{"compound": "carbon dioxide", "space_group": "Pbcn", "system": "under an applied pressure of 2 GPa", "method": "HSE06+BSE", "electron–hole binding energy of the lowest direct excitonic state [eV]": 4.348, "n at 589 nm including e–h interaction": 1.522, "expt.": "CO2 (cubic) at ambient pressure: refractive index 1.4 (at 589 nm, solid CO2)"}
{"compound": "SrPbOSe₂", "space_group": "Pnma", "method": "PBEsol", "average DOS within approximately ±0.4 eV of the Fermi level [states/eV per atom]": 0.266}
{"compound": "HfSn2S2Se4", "space_group": "Cm", "system": "+1.6% uniaxial strain along [010]", "method": "optPBE-vdW", "calculated smallest direct gap [eV]": 0.867}
{"compound": "ordered Si₀.₅Ge₀.₅", "space_group": "I-4m2", "method": "SCAN", "formation energy [eV atom⁻¹]": 0.42}
{"compound": "C₈H₈N₂S₂", "space_group": "C2/c", "system": "under an applied pressure of 3 GPa", "method": "HSE06+D3", "calculated smallest direct gap [eV]": 2.035}
{"compound": "magnesium sulfide", "space_group": "P3m1", "method": "MACE-MPA-0 (machine-learned potential)", "mean atomic volume [Å3/atom]": 23.2, "expt.": "MgS (Fm-3m): volume 17.61 Å³/atom (diffraction)"}
{"compound": "SrNiPb₂", "space_group": "Cmcm", "method": "vdW-DF-cx", "calculated electronic band gap [eV]": 0.00}
{"compound": "AlPd3", "space_group": "Pm-3m", "system": "on the lattice of CrPd3", "method": "r2SCAN", "average DOS within approximately ±0.4 eV of the Fermi level [states/eV per atom]": 0.677}
{"compound": "Pb4BiSbBr2", "space_group": "P-1", "method": "SevenNet-l3i5 (machine-learned potential)", "modulus of rigidity (Hill average) [GPa]": 6.79, "isotropic Young's modulus in the Voigt–Reuss–Hill (VRH) scheme [GPa]": 18.80, "maximum phonon frequency at Γ (simulation cell) [cm^-1]": 98.14, "E − E(P2/m ordering) [meV atom⁻¹]": 44.34, "ν (Hill average)": 0.385, "vL (polycrystal) [km s⁻¹]": 2.148}
{"compound": "Rh2In3", "space_group": "P-3m1", "method": "PBEsol", "remark": "without LO-TO splitting", "highest phonon wavenumber at q = 0 (without LO–TO splitting) [cm^-1]": 200}
{"compound": "thortveitite-type Sc2Ge2O7", "space_group": "C2/m", "system": "at 3 GPa", "method": "PBEsol", "photon energy at which the absorption coefficient reaches 10 μm⁻¹ [eV]": 4.902, "reflectivity at 589 nm [%]": 11.65, "refractive index at 589 nm": 2.036, "extinction coefficient k at 589 nm": 0.000, "refractive index at 193 nm": 2.448, "extinction coefficient k at 193 nm": 1.065, "expt.": "Sc2Ge2O7 (C2/m) at ambient pressure: refractive index 1.847"}
{"compound": "lutetium polonide", "space_group": "Fm-3m", "method": "vdW-DF", "mean atomic volume [Å3/atom]": 32.5, "expt.": "volume 29.20 Å³/atom (diffraction)"}
{"compound": "BaPbHgO₂Cl₂", "space_group": "Cm", "method": "PBEsol", "Debye temperature from elastic wave velocities [K]": 169.2}
{"compound": "InAlAs2", "space_group": "P3m1", "system": "-1% biaxial strain in the (11-20) plane", "method": "LAK", "calculated smallest direct gap [eV]": 1.281}
{"compound": "cadmium gallium telluride", "space_group": "P-42m", "method": "LDA", "remark": "doubtful: it includes the strain energy of another functional's geometry", "formation energy [eV atom⁻¹]": -0.25}
{"compound": "ordered Sn₀.₅Si₀.₅C", "space_group": "Pmm2", "method": "PBEsol", "average DOS within approximately ±0.2 eV of the Fermi level [states/eV per atom]": 0.329, "average vF [10⁵ m/s]": 7.242}
{"compound": "Na₂ScTiO₄", "space_group": "P2/m", "method": "r2SCAN", "mean atomic volume [Å3/atom]": 11.2}
{"compound": "NbVSe4", "space_group": "Pm", "method": "rVV10", "lowest zone-center optical phonon frequency (negative if imaginary) [cm^-1]": 101.6}
{"compound": "Cr₄Mn₃Ru", "space_group": "Pmmm", "method": "r2SCAN", "theoretical density [g/cc]": 8.662, "mean nearest-neighbor separation [angstrom]": 2.401, "a-axis length [angstrom]": 2.837, "b-axis lattice constant [angstrom]": 4.020, "lattice constant c [angstrom]": 7.963, "average distance from the Cr site to its first coordination shell [angstrom]": 2.583}
{"compound": "TiVPd₁₀", "space_group": "C2/m", "method": "BEEF-vdW", "formation energy [eV atom⁻¹]": -0.31}
{"compound": "ZrVCu₂Ge₄", "space_group": "P4mm", "method": "PBEsol+DMFT", "maximum long-time d-shell magnetic moment in the paramagnetic phase [μB]": 0.240, "max. d-shell μ_inst [μB]": 1.916, "m*/m_band": 1.180}
{"compound": "NbAg3", "space_group": "Fm-3m", "method": "SCAN", "formation energy [eV atom⁻¹]": 0.37}
{"compound": "Ta3ZrW2C3", "space_group": "P3m1", "method": "MACE-MPA-0 (machine-learned potential)", "lowest zone-center optical phonon frequency (negative if imaginary) [cm^-1]": 38.10}
{"compound": "ordered In₀.₇₅Ga₀.₂₅Se", "space_group": "P3m1", "system": "uniaxially strained by -2.4% along [11-20]", "method": "PET-OMat-S+D3(BJ) (machine-learned potential)", "mean atomic volume [Å3/atom]": 27.7}
{"compound": "BaSr₂CdTe₄", "space_group": "P2/m", "method": "MACE-MPA-0 (machine-learned potential)", "mean atomic volume [Å3/atom]": 37.4}
{"compound": "Ag₂GeSTe₂", "space_group": "Cmc2₁", "system": "uniaxially strained by +0.8% along [100]", "method": "PBEsol", "energy difference ΔE with respect to the unstrained lattice [meV atom⁻¹]": 0.184, "stress along the uniaxial loading direction (positive for tension) [GPa]": 0.292}
{"compound": "Pb₄Mg₂Se₅Te", "space_group": "P-3m1", "system": "(11-20) biaxial strain, ε = +2.4%", "method": "r2SCAN", "mean atomic volume [Å3/atom]": 28.2}
{"compound": "WCu8", "space_group": "I4/mmm", "method": "r2SCAN+rVV10", "average DOS within approximately ±0.2 eV of the Fermi level [states/eV per atom]": 0.435}
{"compound": "ZrNb₂MoS₈", "space_group": "P3m1", "method": "GFN1-xTB (tight binding)", "remark": "doubtful: it relaxed to a cell whose proportions differ from the given one's by over 8%", "mean atomic volume [Å3/atom]": 18.1}
{"compound": "Pd₂Co₁₃", "space_group": "P-1", "method": "HSE06", "remark": "doubtful: it includes the strain energy of another functional's geometry", "formation energy [eV atom⁻¹]": -0.15}
{"compound": "magnesium orthogermanate", "space_group": "C2/m", "system": "same cell size and shape as Mg₂SnO₄", "method": "r2SCAN", "remark": "doubtful: a control may not isolate what it is meant to, or may not be quite as described", "directionally averaged hole effective mass (harmonic mean) [m_e]": 2.517, "median optical excitation energy [eV]": 10.53}
{"compound": "WAlO4", "space_group": "Immm", "system": "at 5 GPa", "method": "MS-B86bl", "remark": "doubtful: the cells may differ in a second way, such as a distortion that only some of them made, so their differences needn't come from the stated change", "average DOS within approximately ±0.4 eV of the Fermi level [states/eV per atom]": 0.229}